* AuBi3O6 in P2/m: DFT-HSE06 (remark: without LO-TO splitting) ω_max(Γ) 628 cm-1
* LaYCu₂ in Fm3̄m: WC average DOS within approximately ±0.2 eV of the Fermi level 0.823 states/eV per atom
* HfMnAu4 in P4/mmm: HSE12s C13 101.5 GPa, C33 234.4 GPa, C44 61.55 GPa, maximum site-projected spin moment 4.623 Bohr magnetons, Poisson's ratio (Hill) 0.358
* PtNiGe in P4/nmm: DFT (LDA) average DOS within approximately ±0.2 eV of the Fermi level 0.167 states/eV per atom
* CsBi₂F₇ in Cmmm, +0.75% strain applied along the [001] axis: optB88-vdW strain energy 0.443 meV/atom, axial stress under uniaxial loading (tensile positive) 0.935 GPa
* MgSc₂GeO₆ in P3̄m1, ε_biax = +1.6% in the (0001) plane, all other strains zero: rigid-ion Morse (force field) lowest Γ-point phonon frequency excluding acoustic modes (imaginary reported as negative) -129.3 cm-1
* CsLiGeF₆ in P312, biaxially strained by -3% in the (0001) plane: r2SCAN+rVV10 theoretical E_g (direct) 7.230 eV
* LuAgOS in Cmme: DFT-PBEsol incompressibility 93 GPa
* ZnPbSSe in P6̄m2: DFT (LDA) volume 21.2 Å³ per atom
* SrCu₂SiS₃Se in P1: r2SCAN+D4 one-third of the trace of the high-frequency dielectric tensor 5.982, orientationally averaged refractive index in the long-wavelength limit 2.446
* Y₆NbO₁₂ in R3̄: DFT-HSE06 E_f -3.43 eV per atom
* MgHgS2 in I-42d: DFT-r2SCAN density 4.951 g/cm^3, nearest-neighbor distance averaged over all atoms 2.477 angstrom, a 5.772 angstrom, cell parameter along the c axis 11.64 angstrom, mean distance d_avg of the 4 nearest atoms from the S site 2.508 angstrom
* full-Heusler Ba₂AuSb, biaxially strained by +3% in the (001) plane: DFT-r2SCAN density 6.668 g/cm^3, nearest-neighbor distance averaged over all atoms 3.635 angstrom, smallest first-neighbour distance of barium 3.635 angstrom, first-shell Ba bond distance (max.) 3.635 angstrom, strain component in the direction normal to (001) -1.334 %
* Bi₂S₂Te in C2/m, +0.75% strain applied along the [100] axis: r2SCAN+D3(BJ) lowest Γ-point phonon frequency excluding acoustic modes (imaginary reported as negative) 44.04 cm-1
* Y₂ZrN₃ in P3̄m1: DFT-PBEsol lowest Γ-point phonon frequency excluding acoustic modes (imaginary reported as negative) 134.2 cm-1, phonon resistivity ρ_ph perpendicular to c at T = 300 K 15.81 μΩ cm, ρ_c (phonon-limited, 300 K) 24.65 μΩ cm, electron-phonon interaction constant lambda 0.380, mean free path l_e of conduction electrons at 300 K 9.848 nm
* MgLa₂SiO₆ in I4/m, biaxially strained by -1.2% in the (001) plane: DFT-HSE06 volume 10.8 Å³ per atom
* OsSbS in P2₁/c: DFT-PBEsol lowest Γ-point phonon frequency excluding acoustic modes (imaginary reported as negative) 105.9 cm-1, mean κ_lat (T = 300 K) 30.43 W/m-K, Tr(κ_L)/3 at 300 K with zero isotopic mass variance 31.32 W/m-K
* bismuth selenide iodide in P6₃mc: HSE06+D3 (remark: without LO-TO splitting) ω_max(Γ) 181 cm-1; vs measured: BiSeI (Pnma): highest zone-centre phonon 181 cm⁻¹ (film, Raman)
* Cd3MgSe4 in I-42m: DFT-r2SCAN theoretical E_g (direct) 1.578 eV
* RbYO₂ in R3̄m: DFT-PBEsol density 5.121 g/cm^3, nearest-neighbor distance averaged over all atoms 2.447 angstrom, a 3.462 angstrom, cell parameter along the c axis 19.34 angstrom, mean distance d_avg of the 6 nearest atoms from the Y site 2.300 angstrom; vs measured: a = 3.48, c = 19.5 Å (α-NaFeO2 type)
* B₆N₅As in Pmm2: SevenNet-0 (machine-learned potential) E_f -0.61 eV per atom
* Ta3IrNi2 in P4/mmm: DFT-r2SCAN volume 14.7 Å³ per atom
* AgInGeTe₄ in I4̄: DFT-PBEsol E_f -0.11 eV per atom
* YAg₂In in Fm3̄m: PET-MAD-S 1.6 (machine-learned potential) volume 21.0 Å³ per atom; vs measured: volume 20.66 Å³/atom (diffraction)